DFT results

When Cs2NaIrF6 (cesium sodium iridium fluoride) (space group Fm-3m) is calculated with HSE06, the D_calc is 5.734 g/cm^3, the mean NN distance is 2.285 Å, the cell parameter a is 8.834 Å and the average distance from the Cs site to its 12 nearest neighbors is 3.128 Å.

When PtSeTe (space group P-3m1) (-1.5% strain applied along the [1-100] axis) is calculated with HSE06+D3(BJ), the mean density of states in a window of roughly ±0.2 eV centred on EF is 0.280 states/eV per atom, the E(ε) − E(0) is 2.216 meV atom⁻¹ and the σ_uniaxial (tensile > 0) is -2.229 GPa.

We ran HSEsol on intermetallic YZn3Al4 (space group P4/mmm) and found that its mean density of states in a window of roughly ±0.2 eV centred on EF is 0.141 states/eV per atom.

When ordered Sn0.25Ge1.75C (space group P3m1) (+1% strain applied along the [11-20] axis) is calculated with HSE06, the mean density of states in a window of roughly ±0.4 eV centred on EF is 0.111 states/eV per atom, the E(ε) − E(0) is 0.850 meV atom⁻¹ and the σ_uniaxial (tensile > 0) is 1.681 GPa.

When Ni4ZnAs3 (space group P-6m2) is calculated with SCAN+rVV10, the calculated band-gap energy is 0.00 eV.

When intermetallic MgScAg4 (space group F-43m) is calculated with r2SCAN+D3(BJ)-ATM+SOC, the V/N is 19.0 A^3/atom.

When ferrous pyrophosphate (space group C2/m) is calculated with SCAN, the magnetic moment is 0.73 μB per atom.

We ran rVV10 on ordered Sn0.5Ge0.5S0.5Se0.5 (space group Pmn21) and found that its ΔHf is -0.44 eV/atom.

We ran LDA on In5GaAs3PSb2 (space group P1) and found that its V/N is 28.1 A^3/atom.

When Na2LiAgBe4Sb4 (space group C2/m) is calculated with HSE06 (remark: doubtful: it includes the strain energy of another functional's geometry), the mixing energy relative to NaLiBe2Sb2 and NaAgBe2Sb2 in the P-3m1 structure is 3.295 meV atom⁻¹.

We ran PET-OMat-S (machine-learned potential) on Ba2AgCuAl6 (space group R-3m) (remark: without LO-TO splitting) and found that its ω_max(Γ) is 412 cm⁻¹.

We ran HSE12 on ordered Cd0.25Zn0.75Se0.75Te0.25 (space group R3m) and found that its calculated band-gap energy is 1.80 eV.

Experiment gives TiO2 (anatase, I41/amd) a smallest direct gap of 3.5 eV. We ran r2SCAN+rVV10 on ramsdellite titanium dioxide and found that its calculated direct band gap is 3.110 eV.

Experiment gives NaNO2 (Imm2) at ambient pressure a volume of 13.92 Å³/atom (diffraction). We ran PET-OMat-S (machine-learned potential) on sodium nitrite (space group Imm2) (under 10 GPa pressure) and found that its V/N is 10.9 A^3/atom.

We ran PET-MAD-S 1.6 (machine-learned potential) on Zn3HgS3Te (space group Pmm2) (remark: without LO-TO splitting) and found that its ω_max(Γ) is 298 cm⁻¹.

We ran SCAN on nickel carbide (space group R-3c) and found that its mean density of states in a window of roughly ±0.2 eV centred on EF is 0.618 states/eV per atom.